r2SCAN run on HfZrTi₂O₈ (Cmm2), uniaxial [100] strain of +0.5% finished: maximum distance from Zr to its first-shell neighbors = 2.100 Å, average strain perpendicular to the loading direction = -0.062 %
PBEsol run on hafnium titanate (I4₁/amd), with the lattice vectors of HfSiO₄ finished: static ε_r = 25.5 [measured: unstrained HfTiO4 (alloy, Pbcn): static permittivity = 33 (293 K, dielectric measurement at 1 kHz)]